r2SCAN run on LaTeS in Cmce finished: average volume per atom = 30.6 A^3/atom
r2SCAN run on Ba3Ir2Ga2 in C2/m finished: average volume per atom = 29.2 A^3/atom
optB86b-vdW run on NbReSe4 in Pmn2_1 finished: average volume per atom = 21.4 A^3/atom
r2SCAN+rVV10 run on TlCu3S2 in P-3m1 finished: average volume per atom = 22.0 A^3/atom
r2SCAN run on HeCu4Al8 in Pm-3m, spin-paired calculation finished: average volume per atom = 14.9 A^3/atom
r2SCAN run on Ba4Sr2Al9 in R-3m finished: average volume per atom = 28.6 A^3/atom
r2SCAN+rVV10 run on Ba2Be3O5 in P321 finished: average volume per atom = 13.6 A^3/atom
r2SCAN run on Gd2RuPd in P4/mmm finished: average volume per atom = 20.9 A^3/atom
r2SCAN+rVV10 run on Na2SnO3 in C2/m finished: average volume per atom = 11.8 A^3/atom
vdW-DF-cx run on Rb2Sn2O3 in R-3m finished: average volume per atom = 23.0 A^3/atom [experimental value: volume = 23.07 Å³/atom (diffraction)]
optB86b-vdW run on Lu2AsI2 in R-3m finished: average volume per atom = 29.5 A^3/atom
r2SCAN run on Cd3Zn3(BO3)4 in R3 finished: average volume per atom = 11.5 A^3/atom
r2SCAN run on Ag3RhCl6 in R3 finished: average volume per atom = 23.4 A^3/atom
r2SCAN run on AlVO4 in P-1 finished: average volume per atom = 11.8 A^3/atom
r2SCAN run on Nb3Mo2Si3 in P6_3/mcm finished: average volume per atom = 15.4 A^3/atom
r2SCAN run on Li2CaSiO4 in I-42m finished: average volume per atom = 10.2 A^3/atom [experimental value: volume = 10.33 Å³/atom (diffraction)]